When tantalum arsenide (TaAs) (Pnma) is calculated with DFT-PBEsol, the density of states within about 0.4 eV of the Fermi level is 0.382 states/eV per atom. When RbKCu2C4 (P-4m2) (1 + 1 superlattice) is calculated with HSE06+BSE, the median energy of the optical transitions is 3.944 eV. We ran DFT-r2SCAN on SrCaAg (Cmcm) and found that its volume is 34.2 Å³ per atom. When Ca2Pb4Te3Se3 (Pmmm) (m/n superlattice, m = 1, n = 1) is calculated with DFT-HSE06, the density is 6.730 g/cm³, the mean distance to the nearest neighbour is 3.133 Å, the lattice constant a is 4.451 Å, the lattice constant b is 6.324 Å, the lattice constant c is 13.40 Å and the mean distance from Te to its 6 nearest neighbours is 3.156 Å. When antiperovskite Lu3AlC is calculated with SevenNet-l3i5 (machine-learned potential), the energy of formation is -0.50 eV per atom. We ran DFT-HSE06 on La2Y2GePTe2 (Cmmm) (m/n superlattice, m = 3, n = 3) and found that its volume is 29.0 Å³ per atom. When Cu3Al (Pmmn) is calculated with SevenNet-l3i5 (machine-learned potential), the energy of formation is -0.21 eV per atom. In experiments on Cu3Al (phase not stated), the formation enthalpy is -16.8 kcal/mol (298 K). We ran DFT (LDA) on zinc-blende HgSe (F-43m) and found that its shear modulus (Hill average) is 14.86 GPa, its Young's modulus (Hill average) is 41.06 GPa, its elastic constant C11 is 67.84 GPa, its elastic constant C12 is 52.42 GPa, its elastic constant C44 is 23.03 GPa and its Poisson's ratio (Hill average) is 0.381. In experiments on HgSe (F-43m), the shear modulus is 14.8 GPa (isotropic average of measured elastic constants), the C11 is 62.2 GPa (ultrasonic wave velocities), the C12 is 43.1 GPa (at 300 K, by pulse-echo sound-velocity measurements), the C44 is 22.7 GPa (ultrasonic wave velocities) and the Poisson's ratio is 0.361 (isotropic average of measured elastic constants). We ran PET-MAD-S 1.6 (machine-learned potential) on NiAs-type AlAs (P63/mmc) and found that its elastic constant C44 is 15.61 GPa, its Poisson's ratio (Hill average) is 0.356, its longitudinal speed of sound in a polycrystal is 5.251 km/s, its transverse speed of sound in a polycrystal is 2.485 km/s and its elastic Debye temperature is 316.4 K. Experimentally, AlAs (F-43m) has a longitudinal speed of sound of 5.7 km/s (approximate, derived from GaAs/AlAs superlattice line frequencies with elastic model, along growth axis, Raman folded acoustic phonons). Experimentally, AlAs (sphalerite, F-43m) has a Debye temperature of 417 K. Experimentally, AlAs (zincblende, F-43m) has a Poisson's ratio of 0.3. When Ga2PSb (Cm) is calculated with DFT-PBEsol, the energy of formation is -0.18 eV per atom. We ran WC on CrCo2In Heusler alloy and found that its net moment is 0.78 μB per atom. In the lab, it shows a saturation moment per atom of 0.275 μB (Heusler). When Al2NbVO8 (Pmma) (2 + 2 superlattice) is calculated with DFT (LDA) (remark: doubtful), the mean electron mass is 3.65 electron masses.